[r²SCANh] Al4As4GaN (I-4): atomic volume = 19.4 A^3/atom
[HSE06] K2PtTe2 (Cmc21): calculated direct band gap = 2.244 eV
[HSE06] BiLa2O2 (I4/mmm), -0.8% biaxial strain in the (001) plane: softest optical mode frequency at q = 0 (negative if unstable) = 58.08 1/cm
[SCAN+rVV10] Mg3NiO4 (Pm-3m), +3% uniaxial strain along [110]: maximum site-projected spin moment = 1.567 μB
[HSE06] BeHg3STe3 (R3m): hole effective mass (harmonic mean over directions) = 0.192 mₑ, alloy formation enthalpy from the P-43m parent compounds BeHg3Te4 and BeHg3S4 = 23.91 meV atom⁻¹
[r2SCAN] Ba3SSe2 (Immm): atomic volume = 35.5 A^3/atom
[PET-OMat-S (machine-learned potential)] Co2GeS4 (I-42m), on the lattice of Mn2GeS4 (remark: doubtful: it relaxed to a cell whose proportions differ from the given one's by over 8%; without LO-TO splitting): highest optical phonon frequency at Γ = 318 1/cm
[r²SCAN+D3(BJ)-ATM] F8K3Rb (Immm): calculated Eg = 0.00 eV
[r2SCAN] rutile-type O2Zr, at 2 GPa (remark: without LO-TO splitting): highest optical phonon frequency at Γ = 790 1/cm [expt.: O2Zr (monoclinic, P21/c) at ambient pressure: highest zone-centre phonon 753 cm⁻¹ (powder, Raman spectroscopy)]
[r2SCAN] B2IrN2NiY2 (P-4m2): basal-plane resistivity due to electron-phonon scattering at 300 K = 31.91 uOhm cm, phonon-induced electrical resistivity in the c direction at 300 K = 24.35 uOhm cm, total EPC strength λ = 0.615, electron mean free path (EMFP) at 300 K = 6.139 nm
[HSE06] Ba4OTe3 (Pm-3m): hole effective mass (harmonic mean over directions) = 1.268 mₑ
[PET-MAD-S 1.6 (machine-learned potential)] Cl2F4HfK2 (C2/m): bulk elastic modulus = 22 GPa